{"formula": "Hf8FeCoZn2", "sg": "No. 139", "xc": "GAM", "net magnetic moment μ [μB/atom]": 0.1}
{"formula": "monazite-type lanthanum orthovanadate", "xc": "r2SCAN+D3(BJ)-ATM", "heat of formation [eV atom⁻¹]": -3.3}
{"formula": "Cs6OTe2", "sg": "No. 147", "case": "Sb at the Te position (Sb_Te), substituted fraction x = 1/6", "xc": "DD-RSH-CAM", "calculated energy of the lowest unoccupied state relative to the highest occupied state [eV]": 1.633, "maximum spin magnetic moment on a single atom [μB]": 0.477}
{"formula": "Cu7Zn2Ga2", "sg": "No. 44", "case": "(0 1 0)-oriented surface, film 16.2 angstroms in thickness", "xc": "DFT (r2SCAN)", "work function Φ [eV]": 4.4}
{"formula": "CaAlSiH", "sg": "No. 156", "case": "(11-20)-oriented surface, film 6.2 angstroms in thickness", "xc": "DFT-LDA", "electron affinity [eV]": 4.0}
{"formula": "GaAl6As7", "sg": "No. 146", "case": "neutral As vacancy (V_As) (site 2 of 3), cell size N_atoms = 56", "xc": "HSE06+SOC", "calculated maximum gap around the Fermi energy [eV]": 1.001, "net spin magnetic moment per cell [μB]": 0.998, "maximum spin magnetic moment on a single atom [μB]": 0.234, "largest single-atom μ_orb (magnitude) [μB]": 0.000}
{"formula": "Ag3Cu5", "sg": "Cmmm", "xc": "DFT (r2SCAN)", "average volume per atom [Å^3/atom]": 14}
{"formula": "SrPd2Ga5", "sg": "Immm", "case": "La substituting for Sr, 1 in 4", "xc": "rMS-RPBEl", "remark": "doubtful: it includes the strain energy of another functional's geometry", "substitution energy E_sub [eV]": -0.9}
{"formula": "tantalum monoarsenide", "sg": "No. 194", "case": "(10-10)-oriented surface, film 17.3 angstroms in thickness", "xc": "HLE17", "DOS within ~0.2 eV of E_F [states/eV per atom]": 0.619}
{"formula": "V2MoB4", "sg": "No. 71", "case": "C at the B position (C_B) (9-fold site), substituted fraction x = 1/20", "xc": "DFT (PBEsol)", "remark": "doubtful: it relaxed to a cell whose proportions differ from the given one's by over 8%", "substitution energy E_sub [eV]": 1.7}
{"formula": "Sr3AgIn", "sg": "Cmcm", "case": "(001) surface, 8.5 Å film", "xc": "r2SCAN+D3(BJ)-ATM", "DOS within ~0.2 eV of E_F [states/eV per atom]": 0.855}
{"formula": "Cr2Se2ClI", "sg": "Pmm2", "case": "sheet, 2 layers", "xc": "HSEsol", "net magnetic moment μ [μB/atom]": 1.0}
{"formula": "Hf2InTe4", "sg": "No. 10", "case": "Nb at the Hf position (Nb_Hf) (site 1 of 2), substituted fraction x = 1/8", "xc": "DFT (r2SCAN)", "substitution energy E_sub [eV]": 1.4}
{"formula": "CuZn8", "sg": "No. 139", "case": "(1 1 0)-oriented surface, film 11.4 angstroms in thickness", "xc": "DFT (PBEsol)", "specific surface energy [J m⁻²]": 1.1}
{"formula": "ScV2B6", "sg": "No. 191", "xc": "SevenNet-l3i5 (machine-learned potential)", "bulk modulus [GPa]": 256}
{"formula": "RuO2", "sg": "P42/mnm", "case": "(110) surface, 6.3 Å film", "xc": "hybrid DFT (HSE06)", "DOS within ~0.2 eV of E_F [states/eV per atom]": 0.496}
{"formula": "CuAl2-type AgIn2", "case": "Zr at the In position (Zr_In), substituted fraction x = 1/16", "xc": "DFT (r2SCAN)", "DOS within ~0.4 eV of E_F [states/eV per atom]": 0.416}
{"formula": "Nb4V2C3", "case": "(10-10) film, about 9 Å thick ({11-20} on the underlying hexagonal axes), with W for the outermost Nb", "xc": "vdW-DF", "work function Φ [eV]": 3.6}
{"formula": "C15 ScIr2", "sg": "No. 227", "case": "neutral Ir vacancy (V_Ir), 24-atom supercell, Ir-rich conditions", "xc": "WC", "remark": "doubtful: it includes the strain energy of another functional's geometry", "formation energy [eV]": 2.2}
{"formula": "Ti3TaMn2", "sg": "P4/mmm", "xc": "r2SCAN+rVV10", "DOS within ~0.2 eV of E_F [states/eV per atom]": 0.997}
{"formula": "Bi2Te3SeCl8", "sg": "No. 1", "xc": "r2SCAN+D3(BJ)", "heat of formation [eV atom⁻¹]": -0.8}
{"formula": "CdZn2Se3", "sg": "No. 119", "case": "neutral Zn interstitial (Zn_i), cell size N_atoms = 30", "xc": "mBJ", "remark": "doubtful", "calculated maximum gap around the Fermi energy [eV]": 1.393}
{"formula": "molybdenum(IV) telluride", "sg": "No. 187", "case": "two-dimensional crystal, number of layers: 2", "xc": "r2SCAN+rVV10", "calculated lowest direct band-gap energy E_dir [eV]": 1.156, "experimental value": "MoTe2 (P63/mmc): smallest direct gap 1.06 eV (roughly, as the A exciton's energy, at an unstated temperature, by spectroscopic ellipsometry, on exfoliated multilayer flakes)"}
{"formula": "CdHgO2", "sg": "R-3m", "case": "(11-20) surface, 5.2 Å film", "xc": "hybrid DFT (HSE06)", "⟨d_NN⟩ [Å]": 2.025, "slab thickness d between the centres of the outermost atoms [Å]": 3.614, "shortest nearest-neighbor distance [Å]": 1.965}
{"formula": "Nb3Au2", "sg": "No. 139", "xc": "DFT (r2SCAN)", "heat of formation [eV atom⁻¹]": -0.2}
{"formula": "BaPd2GeAs", "sg": "No. 139", "case": "(1 0 0)-oriented surface, film 6.6 angstroms in thickness", "xc": "DFT (r2SCAN)", "work function Φ [eV]": 3.6}
{"formula": "MgCd3ZnTe5", "sg": "R3m", "case": "(11-20) surface, 4.5 Å film", "xc": "DFT-LDA", "electron affinity [eV]": 3.3}
{"formula": "YRhBi2", "sg": "No. 129", "case": "(1 0 0)-oriented surface, film 6.8 angstroms in thickness", "xc": "DFT (PBEsol)", "DOS within ~0.2 eV of E_F [states/eV per atom]": 0.506}
{"formula": "Pt5Cu3", "sg": "No. 166", "case": "neutral Cu vacancy (V_Cu), 32-atom supercell, Cu-rich conditions", "xc": "AM05", "remark": "doubtful: it includes the strain energy of another functional's geometry", "formation energy [eV]": 1.5}
{"formula": "Mo4N3", "sg": "No. 44", "xc": "hybrid DFT (HSE06)", "DOS within ~0.4 eV of E_F [states/eV per atom]": 0.326}
{"formula": "Ti2Ga", "sg": "No. 139", "case": "neutral Ga-on-Ti antisite (Ga_Ti), cell size N_atoms = 27", "xc": "r2SCAN+SOC", "DOS within ~0.4 eV of E_F [states/eV per atom]": 0.656}
{"formula": "Co", "sg": "P6/mmm", "case": "(0001) surface, 3.2 Å film", "xc": "HISS", "calculated electronic band gap [eV]": 0.0, "experimental value": "bulk Co (P63/mmc): band gap 0 eV (a metal, no gap)"}